* Sr4Fe2O7 (space group C2/m): r2SCAN+U energy relative to the most stable decomposition products 26 meV/atom
* ZrPt (space group Pm-3m): GGA-PBE net magnetic moment μ 0.00 μB per atom
* Cs2SrScBr6 (space group P-6m2): HSE calculated min. direct gap 1.52 eV
* Fe2O3 (space group P4_2/ncm): r2SCAN+U density 3.31 g/cm³, energy relative to the most stable decomposition products 230 meV/atom; vs experimental value: Fe2O3 (haematite, R-3c): density = 5.2 g/cm³
* C40 TaSi2 (space group P6222): GGA-PBE density 8.95 g/cm³, energy relative to the most stable decomposition products -151 meV/atom, cohesive energy Ec 6.23 eV per atom, total DOS at the Fermi energy 0.36 per eV per atom; vs experimental value: density = 9.2 g/cm³
* Pa2U (space group P6_3/mmc): GGA-PBE net magnetic moment μ 0.00 μB per atom
* BaPb2Bi (space group R-3m): r²SCAN net magnetic moment μ 0.00 μB per atom
* YRh3Ga2 (space group P-3m1): r²SCAN bulk modulus B0 138 GPa
* CuFe2Ge2N5 (space group C2): r²SCAN net magnetic moment μ 0.00 μB per atom
* RbBi2IF6 (space group P-3m1): HSE calculated band gap 3.69 eV
* Si3H(NH2)NCl7 (space group P1): HSE calculated band gap 6.10 eV
* NaFeO2 (space group P6_3mc): r2SCAN+U E_f -1.78 eV per atom; vs experimental value: Na2Fe2O4 (phase not stated): formation enthalpy = -1330.5 kJ/mol (298 K)
* NaPbVO4 (space group P-1), no spin: r²SCAN volume per atom 17.3 Å3/atom
* VMnNi2Sb2 (space group P2_1/m): r2SCAN+rVV10 (remark: the magnetic order is undecided) net magnetic moment μ 0.00 μB per atom
* BaPb2MgF8 (space group P4/mmm): HSE volume per atom 15.2 Å3/atom
* Ba3Zr2Os2O12 (space group P63/mmc): r²SCAN net magnetic moment μ 0.00 μB per atom
* Mn6RhAl3 (space group R-3m): r²SCAN net magnetic moment μ 0.68 μB per atom
* BaCo2S3 (space group Cmcm): r²SCAN calculated band gap 0.42 eV
* MoIr3Al4 (space group Im-3m): GGA-PBE volume per atom 14.1 Å3/atom
* Cr3GeN (space group P-421m): r²SCAN volume per atom 12.6 Å3/atom; vs experimental value: volume = 11.59 Å³/atom (diffraction)
* EuYB2O6 (space group Fm-3m): r²SCAN bulk modulus B0 257 GPa
* RbMgSeBr (space group Pca21): r²SCAN volume per atom 34.9 Å3/atom
* RbTlBi2O4 (space group C2): HSE calculated band gap 3.17 eV
* K5NaS3 (space group Amm2): HSEsol E_f -1.15 eV per atom